Computed values

Measurements on HgLa (Pm-3m) find a volume of 28.25 Å³/atom (diffraction). With DFT-PBEsol, we obtain for B2 HgLa a volume per atom of 28.4 Å3/atom.
With PET-OMat-S (machine-learned potential), we obtain for ZrGeSi2O8 (space group P2/m) a volume per atom of 9.7 Å3/atom.
Calculations on Y3AlN4 (space group Pm-3m) with SevenNet-l3i5 (machine-learned potential) yield a volume per atom of 13.8 Å3/atom.
Calculations on Al₃CuAg (space group R3m, rhombohedral) with MACE-MPA-0 (machine-learned potential) yield a volume per atom of 15.7 Å3/atom.
Calculations on CdPb₃Te₄ (space group R-3m, rhombohedral) with PET-OMat-S (machine-learned potential) yield a volume per atom of 33.7 Å3/atom.
Calculations on Co₂CuCa₂O₅ (space group C2, monoclinic) with PBE+U yield a volume per atom of 12.0 Å3/atom.
Calculations on In4AlN5 (space group I4/mmm) with SevenNet-0 (machine-learned potential) yield a volume per atom of 12.3 Å3/atom.
Calculations on Pb2ZrTiO6 (space group P4/mmm) (at 7.5 GPa) with MACE-MPA-0 (machine-learned potential) yield a volume per atom of 13.1 Å3/atom.
With DFT-PBE, we obtain for TaFeP₂ (space group Pnma, orthorhombic) a volume per atom of 13.7 Å3/atom.
Calculations on SrNi2P2 (space group Immm) with DFT-PBE yield a volume per atom of 16.5 Å3/atom.
Calculations on PbSiC2 (space group P-4m2) with DFT (LDA) yield a volume per atom of 13.6 Å3/atom.
Calculations on YLaK₂Te₄ (space group C2/m, monoclinic) with DFT-PBEsol yield a volume per atom of 36.0 Å3/atom.
Calculations on MoCrO₆ (space group P4/mmm, tetragonal) with PET-OMAD-S (machine-learned potential) yield a volume per atom of 12.6 Å3/atom.
With DFT-r2SCAN, we obtain for Sn₂Co₃Mn₃ (space group Amm2, orthorhombic) ((001)-plane biaxial strain: -1%) (remark: doubtful) a volume per atom of 14.8 Å3/atom.
Measurements on NbYO4 (C2/c) at ambient pressure find a volume of 12.22 Å³/atom (diffraction). With MACE-MPA-0 (machine-learned potential), we obtain for NbYO₄ (space group P-4m2, tetragonal) (at 12 GPa) a volume per atom of 11.1 Å3/atom.
With PET-MAD-S 1.6 (machine-learned potential), we obtain for SnMgO₂ (space group P4/nmm, tetragonal) a volume per atom of 14.9 Å3/atom.